orthorhombic Cd$_{6}$SSe$_{2}$Te$_{3}$ (C222), neutral $\mathrm{F_{i}}$ defect, 24-atom simulation cell
functional: HSE06
theoretical maximum bandgap in the neighbourhood of the Fermi energy: 1.454 eV
theoretical E$_{LUMO}$ − E$_{HOMO}$: 0.000 eV

monoclinic ordered ZnS$_{0.75}$Te$_{0.25}$ (Cm)
functional: B3PW91
theoretical maximum bandgap in the neighbourhood of the Fermi energy: 2.178 eV
theoretical E$_{LUMO}$ − E$_{HOMO}$: 2.178 eV

InGa4Al2As7 (R3m)
functional: r²SCAN
theoretical maximum bandgap in the neighbourhood of the Fermi energy: 0.659 eV
theoretical E$_{LUMO}$ − E$_{HOMO}$: 0.659 eV

Mo2S3Se (P-6m2), Te substituting for S (site 3 of 3), 1 in 18
functional: DD-r2SCANH
theoretical maximum bandgap in the neighbourhood of the Fermi energy: 0.982 eV
theoretical E$_{LUMO}$ − E$_{HOMO}$: 0.982 eV
measured: Mo2S3Se (alloy, P63/mmc): optical gap 1.79 eV (1 layer, photoluminescence)

tetragonal CdRh$_{2}$O$_{4}$ (I4$_{1}$/amd)
functional: evGW@r2SCAN
theoretical maximum bandgap in the neighbourhood of the Fermi energy: 2.015 eV
theoretical E$_{LUMO}$ − E$_{HOMO}$: 2.015 eV

triclinic ordered Si$_{0.5}$Ge$_{0.1875}$Sn$_{0.3125}$ (P1), $\mathrm{As_{Sn}}$ defect (next to 1 Ge and 3 Si), on 1 of 10 sublattice sites
functional: HSE06
theoretical maximum bandgap in the neighbourhood of the Fermi energy: 0.431 eV
theoretical E$_{LUMO}$ − E$_{HOMO}$: 0.000 eV

BaNiO3 (P63mc)
functional: HSE06
theoretical maximum bandgap in the neighbourhood of the Fermi energy: 3.343 eV
theoretical E$_{LUMO}$ − E$_{HOMO}$: 3.343 eV

cubic NaMgIrH$_{6}$ (F$\bar{4}$3m)
functional: LDA
theoretical maximum bandgap in the neighbourhood of the Fermi energy: 3.251 eV
theoretical E$_{LUMO}$ − E$_{HOMO}$: 3.251 eV

chalcopyrite AgAlS2 (I-42d), Sc substituting for Ag, 1 in 8
functional: HSE06
remark: doubtful: the moment doesn't fit the electron count, so bands are partly filled on this k-mesh
theoretical maximum bandgap in the neighbourhood of the Fermi energy: 2.633 eV
theoretical E$_{LUMO}$ − E$_{HOMO}$: 0.000 eV
net μ$_{spin}$ per cell: 1.75 μ_B
maximum spin magnetic moment on a single atom: 0.831 μ_B
measured: undoped AgAlS2 (chalcopyrite, I-42d): band gap 3.13 eV

monoclinic ordered GeS$_{0.25}$Te$_{0.75}$ (Cm), neutral $\mathrm{V_{Te}}$ defect (site 1 of 4), 32-atom simulation cell
functional: mTASK
theoretical maximum bandgap in the neighbourhood of the Fermi energy: 0.679 eV
theoretical E$_{LUMO}$ − E$_{HOMO}$: 0.679 eV

monoclinic CaGe$_{3}$S$_{4}$ (Pm), $\mathrm{Al_{Ge}}$ defect (site 1 of 3), 8.33% Al substitution
functional: HSE06
theoretical maximum bandgap in the neighbourhood of the Fermi energy: 0.609 eV
theoretical E$_{LUMO}$ − E$_{HOMO}$: 0.000 eV

orthorhombic ordered Ga$_{0.8}$Al$_{0.2}$N (Imm2), $\mathrm{O_{N}}$ defect (next to 4 Ga), on 1 of 25 sublattice sites
functional: HSE06
theoretical maximum bandgap in the neighbourhood of the Fermi energy: 3.157 eV
theoretical E$_{LUMO}$ − E$_{HOMO}$: 0.000 eV
measured: Ga0.8Al0.2N (alloy, P63mc): optical gap 3.88 eV (film, n-type, on sapphire, from transmission cut-off near 320 nm, nominal composition, optical transmission)

MgH4O2At2 (C2/m)
functional: r²SCAN
theoretical maximum bandgap in the neighbourhood of the Fermi energy: 3.269 eV
theoretical E$_{LUMO}$ − E$_{HOMO}$: 3.269 eV

Föppl-structure LiO
functional: HSE06
theoretical maximum bandgap in the neighbourhood of the Fermi energy: 4.614 eV
theoretical E$_{LUMO}$ − E$_{HOMO}$: 4.614 eV
measured: optical gap 3.0 eV (powder, 295 K, UV/Vis diffuse reflectance)

monoclinic Ca$_{5}$MnSe$_{6}$ (C2/m), neutral $\mathrm{Se_{i}}$ defect, 36-atom simulation cell
functional: HSE06
theoretical maximum bandgap in the neighbourhood of the Fermi energy: 2.632 eV
theoretical E$_{LUMO}$ − E$_{HOMO}$: 2.632 eV
net μ$_{spin}$ per cell: 15 μ_B
maximum spin magnetic moment on a single atom: 4.680 μ_B

orthorhombic Rb$_{2}$As$_{3}$ (Fmmm), neutral $\mathrm{O_{i}}$ defect, 30-atom simulation cell
functional: HSE06
theoretical maximum bandgap in the neighbourhood of the Fermi energy: 0.594 eV
theoretical E$_{LUMO}$ − E$_{HOMO}$: 0.594 eV

rhombohedral BaMgS$_{2}$O$_{8}$ (R$\bar{3}$)
functional: DD-r2SCANH
theoretical maximum bandgap in the neighbourhood of the Fermi energy: 10.55 eV
theoretical E$_{LUMO}$ − E$_{HOMO}$: 10.55 eV

trirutile-type NiTa$_{2}$O$_{6}$, $\mathrm{Ag_{Ta}}$ defect, 12.5% Ag substitution
functional: HSE06
theoretical maximum bandgap in the neighbourhood of the Fermi energy: 1.409 eV
theoretical E$_{LUMO}$ − E$_{HOMO}$: 1.031 eV
net μ$_{spin}$ per cell: 8 μ_B
maximum spin magnetic moment on a single atom: 1.762 μ_B

In5Ga3TeSe7 (Pm), neutral Se vacancy (site 3 of 7), 32-atom cell
functional: GW (G₀W₀@r2SCAN)
theoretical maximum bandgap in the neighbourhood of the Fermi energy: 0.988 eV
theoretical E$_{LUMO}$ − E$_{HOMO}$: 0.988 eV

SrV2P4O14 (P-1), Sb substituting for P (site 1 of 2), 1 in 8
functional: HISS
remark: doubtful
theoretical maximum bandgap in the neighbourhood of the Fermi energy: 3.532 eV

monoclinic Mg$_{2}$ZrO$_{4}$ (C2/m), neutral $\mathrm{V_{O}}$ defect (next to 2 Mg and 2 Zr), 42-atom simulation cell
functional: TASK
theoretical maximum bandgap in the neighbourhood of the Fermi energy: 2.814 eV
theoretical E$_{LUMO}$ − E$_{HOMO}$: 2.214 eV

SrAl4O7 (C2/c), In substituting for Sr, 1 in 4
functional: DD-r2SCANH
remark: doubtful
theoretical maximum bandgap in the neighbourhood of the Fermi energy: 3.028 eV
measured: SrAl4O7 (C2/c): optical gap 5.11 eV (powder, doped with 15% Dy3+, combustion synthesis, UV absorption)

monoclinic Be$_{2}$Cd$_{2}$Zn$_{3}$S$_{7}$ (Cm), neutral $\mathrm{V_{Be}}$ defect (site 1 of 2), 42-atom simulation cell
functional: HSE06
remark: doubtful: the moment doesn't fit the electron count, so bands are partly filled on this k-mesh
theoretical maximum bandgap in the neighbourhood of the Fermi energy: 2.751 eV
theoretical E$_{LUMO}$ − E$_{HOMO}$: 0.000 eV
net μ$_{spin}$ per cell: 1 μ_B
maximum spin magnetic moment on a single atom: 0.331 μ_B

triclinic BaMnP$_{2}$O$_{7}$ (P$\bar{1}$), neutral $\mathrm{V_{P}}$ defect (site 1 of 2), 44-atom simulation cell
functional: PBEsol
theoretical maximum bandgap in the neighbourhood of the Fermi energy: 0.353 eV
theoretical E$_{LUMO}$ − E$_{HOMO}$: 0.353 eV